## BeSiSbP (Cc)
r²SCAN results
lattice contribution to the thermal conductivity at 300 K, maximized over direction (Boltzmann equation, r2SCAN functional): 50.42 W/mK

## LiSiB (P63mc)
r²SCAN+rVV10 results
net spin moment: 0.00 Bohr magnetons per atom

## Ta2Ru intermetallic (I4/mmm), (001) face
GGA-PBEsol results
specific surface energy: 2.76 J/m²

## yttrium rhodium oxide (YRhO3) (Pnma)
r²SCAN results
formation energy from the elements: -2.44 eV per atom

## Sc4Pd2In5 intermetallic (P2/m)
r²SCAN results
formation energy from the elements: -0.66 eV per atom

## η-Ti3NiAl2N
r²SCAN results
cell volume per atom: 12.9 Å^3/atom
observed: volume 13.12 Å³/atom (diffraction)

## beta-gallium monosulfide
the Bethe-Salpeter equation for an X-ray absorption spectrum (on r²SCAN's bands) results
BSE-calculated cross-section σ at the first peak of the sulfur K-edge NEXAFS spectrum: 0.37 Mb

## Sc2Ni2Zn intermetallic (Immm), (112) face, spin-restricted
r²SCAN results
specific surface energy: 1.54 J/m²